Calculated properties

crystal; symmetry; system; theory; result; measured
tetragonal Fe-Pt-Ni compound FePtNi6; P4/mmm, #123; -; PBEsol; "length of lattice vector a 3.549 Å; c-axis lattice parameter 7.076 Å"; -
tetragonal zirconium trialuminide; -; tantalum atom occupying a zirconium lattice site, 10% Ta; PBEsol; "length of lattice vector a 3.976 Å; c-axis lattice parameter 17.11 Å; average nearest-neighbor distance at the 12-coordinate dopant site 2.858 Å; ΔV_atom/V_atom -0.952 %"; -
orthorhombic BaPd2SbBi; Pmm2, #25; -; PBE; "length of lattice vector a 4.869 Å; lattice constant b 4.878 Å; c-axis lattice parameter 10.97 Å"; -
hexagonal Pt-Sn compound Pt2Sn3; P6_3/mmc, #194; bismuth atom occupying a tin lattice site (6-fold site), 5.56% Bi; PBEsol; "length of lattice vector a 4.380 Å; c-axis lattice parameter 12.97 Å; average nearest-neighbor distance at the 6-coordinate dopant site 2.939 Å; ΔV_atom/V_atom 0.776 %"; -
trigonal InAlAsBi; P3m1, #156; beryllium atom occupying an aluminum lattice site, 1 in 9; PBE; "length of lattice vector a 4.416 Å; c-axis lattice parameter 7.310 Å; average nearest-neighbor distance at the 4-coordinate dopant site 2.487 Å; ΔV_atom/V_atom -1.648 %"; -
tetragonal nickel copper nitride (Ni2Cu2N); P4/mmm, #123; aluminum atom occupying a copper lattice site, 8.33% Al; PBEsol; "length of lattice vector a 3.782 Å; c-axis lattice parameter 3.638 Å; average nearest-neighbor distance at the 2-coordinate dopant site 1.976 Å; ΔV_atom/V_atom 0.556 %"; -
zincblende gallium arsenide; -; selenium atom occupying an arsenic lattice site, 1 in 16; PBEsol; "length of lattice vector a 5.714 Å; average nearest-neighbor distance at the 4-coordinate dopant site 2.568 Å; ΔV_atom/V_atom 1.283 %"; -
zinc-blende CdS; F-43m; Br substituting for S, 1 in 16; PBE; "length of lattice vector a 5.990 Å; average nearest-neighbor distance at the 4-coordinate dopant site 2.909 Å; ΔV_atom/V_atom 2.673 %"; -
rhombohedral Ti5CN4; R-3m, #166; -; PBE; "length of lattice vector a 3.018 Å; c-axis lattice parameter 36.93 Å"; -
monoclinic Zn3Hg2S2Se3; Cm, #8; aluminum atom occupying a mercury lattice site (next to 3 S and 1 Se), 1 in 6; PBEsol; "length of lattice vector a 6.995 Å; lattice constant b 4.039 Å; c-axis lattice parameter 16.75 Å; average nearest-neighbor distance at the 4-coordinate dopant site 2.319 Å; ΔV_atom/V_atom -0.646 %"; -
trigonal ordered Mg0.5Zn0.5O; P3m1, #156; nitrogen atom occupying an oxygen lattice site (site 1 of 8), 12.5% N; PBE; "length of lattice vector a 3.283 Å; c-axis lattice parameter 21.04 Å; average nearest-neighbor distance at the 4-coordinate dopant site 2.027 Å; ΔV_atom/V_atom 0.108 %"; -
trigonal gallium aluminum antimonide (Ga2AlSb3); P3m1, #156; -; r2SCAN; "length of lattice vector a 4.351 Å; c-axis lattice parameter 10.64 Å; volumetric mass density 5.059 g/cm3; mean nearest-neighbor separation 2.659 Å; minimum interatomic distance 2.652 Å"; -
tetragonal Y2AsBr3; P4/mmm, #123; -; PBEsol; "length of lattice vector a 5.673 Å; c-axis lattice parameter 5.521 Å; volumetric mass density 4.603 g/cm3; mean nearest-neighbor separation 2.786 Å; average distance between Y and its 6 nearest neighbours 2.811 Å"; -
trigonal Al4Ga2PAs5; P3m1, #156; -; PBEsol; "length of lattice vector a 3.988 Å; c-axis lattice parameter 19.52 Å"; -
L12 InAg3; -; -; r2SCAN; "length of lattice vector a 4.188 Å; volumetric mass density 9.912 g/cm3; mean nearest-neighbor separation 2.961 Å; average distance between Ag and its 12 nearest neighbours 2.961 Å"; a = 4.144 Å (diffraction)
α-lithium gallate; -; -; PBEsol; "length of lattice vector a 2.916 Å; c-axis lattice parameter 14.43 Å; volumetric mass density 5.094 g/cm3; mean nearest-neighbor separation 2.038 Å; minimum interatomic distance 2.004 Å"; "a = 2.911, c = 14.466 Å (powder); LiGaO2 (orthorhombic, class 2mm, Pna21): density = 4.19 g/cm³"